Li$_2$HCl (space group R$\bar{3}$m, no. 166), +1% biaxial strain in the (0001) plane | vdW-DF-cx | theoretical lowest direct band-gap energy E$_{dir}$: 4.075 eV
CaCd$_3$O$_4$ (space group Cmmm, no. 65), +1% biaxial strain in the (001) plane | DFT-HSE06 | theoretical lowest direct band-gap energy E$_{dir}$: 1.543 eV | strain energy E$_s$: 1.789 meV atom⁻¹ | average in-plane stress (tensile positive): 2.232 GPa
YKO$_2$ (space group P6$_3$/mmc, no. 194) | mBJ | theoretical lowest direct band-gap energy E$_{dir}$: 5.946 eV
Cs4Mg2Cd2Sb3P (space group Fmm2), at 1.5 GPa | GLLB-SC | theoretical lowest direct band-gap energy E$_{dir}$: 1.132 eV
Tl$_2$ScYTe$_4$ (space group P2/m, no. 10) | B3LYP | theoretical lowest direct band-gap energy E$_{dir}$: 1.376 eV
Ga5AsSb4 (space group I-4) | mBEEF | theoretical lowest direct band-gap energy E$_{dir}$: 0.256 eV; vs experiment: GaAs0.2Sb0.8 (alloy, F-43m): band gap 0.68 eV (polycrystal, 300 K, optical)
NaH2PO4 (space group Fdd2) | DFT-HSE06 | theoretical lowest direct band-gap energy E$_{dir}$: 7.490 eV
WMg$_3$O$_6$ (space group R3, no. 146) | DFT-PBEsol | theoretical lowest direct band-gap energy E$_{dir}$: 3.482 eV
C5H5BrNO4Re (space group P-1), at 1 GPa | rVV10 | theoretical lowest direct band-gap energy E$_{dir}$: 2.972 eV
Cd3Mg2Se5 (space group Imm2) | DFT-PBEsol | theoretical lowest direct band-gap energy E$_{dir}$: 1.204 eV
C$_2$H$_{18}$CdN$_2$O$_{12}$S$_2$ (space group P$\bar{1}$, no. 2), at 1 GPa | r²SCAN+D3(BJ) | theoretical lowest direct band-gap energy E$_{dir}$: 5.798 eV
high-temperature hexagonal barium aluminum oxide, +2.4% biaxial strain in the (0001) plane, other dimensions held | PBE0 | theoretical lowest direct band-gap energy E$_{dir}$: 6.248 eV; vs experiment: BaAl2O4 (P63): optical gap 6.5 eV (roughly, at 10 K, by ultraviolet excitation spectroscopy, on a powder)
ScKSiSe$_2$S$_2$ (space group P2$_1$, no. 4) | mBJ | theoretical lowest direct band-gap energy E$_{dir}$: 2.641 eV
Zn$_3$Hg$_3$Se$_4$Te$_2$ (space group P3m1, no. 156), -1.5% uniaxial strain along [0001] | HSEsol | theoretical lowest direct band-gap energy E$_{dir}$: 0.477 eV
Ca3Y3As2PS3 (space group Cm) | DFT-PBEsol | theoretical lowest direct band-gap energy E$_{dir}$: 0.940 eV
TaLaCa$_2$O$_6$ (space group R$\bar{3}$, no. 148) | DD-r²SCANH | theoretical lowest direct band-gap energy E$_{dir}$: 6.418 eV